{"formula": "cubic Cl1 K2 O6 Y1", "sg": "Fm-3m", "xc": "MACE-MPA-0 (machine-learned potential)", "remark": "without LO-TO splitting", "highest-frequency Γ mode without LO–TO splitting [1/cm]": 583}
{"formula": "cubic Ag1 H6 Rh1 Zn1", "sg": "F-43m", "xc": "PET-OMAD-S (machine-learned potential)", "remark": "without LO-TO splitting", "highest-frequency Γ mode without LO–TO splitting [1/cm]": 2011}
{"formula": "laitakarite (Bi4Se3)", "sg": "R-3m", "case": "-1.5% uniaxial strain parallel to [1-100]", "xc": "r2SCAN+D3(BJ)", "remark": "without LO-TO splitting", "highest-frequency Γ mode without LO–TO splitting [1/cm]": 169}
{"formula": "tetragonal Ca1 Co1 Cu2 O4", "sg": "P4/mmm", "xc": "DFT-PBEsol", "remark": "without LO-TO splitting", "highest-frequency Γ mode without LO–TO splitting [1/cm]": 617}
{"formula": "trigonal Ca1 Ir2 O6", "sg": "P-31m", "xc": "DFT-PBEsol", "remark": "without LO-TO splitting", "highest-frequency Γ mode without LO–TO splitting [1/cm]": 635}
{"formula": "hexagonal Ca1 O6 Si1 Te1", "sg": "P-6c2", "case": "under uniaxial strain of +4.5% in the [0001] direction, other dimensions fixed", "xc": "DFT-PBEsol", "remark": "without LO-TO splitting", "highest-frequency Γ mode without LO–TO splitting [1/cm]": 789}
{"formula": "monoclinic indium monoselenide", "sg": "C2/m", "case": "-4.5% uniaxial strain parallel to [001]", "measured": "unstrained InSe (gamma (layered), R3m): highest zone-centre phonon = 227 cm⁻¹ (Raman)", "xc": "rVV10", "remark": "doubtful: it relaxed to a cell whose proportions differ from the given one's by over 8%; without LO-TO splitting", "highest-frequency Γ mode without LO–TO splitting [1/cm]": 198}
{"formula": "monoclinic Cd1 Hg1 S3 Se1 Zn2", "sg": "Pm", "case": "biaxial ε∥ = +1.2%, (001) plane", "xc": "DFT-HSE06", "remark": "without LO-TO splitting", "highest-frequency Γ mode without LO–TO splitting [1/cm]": 303}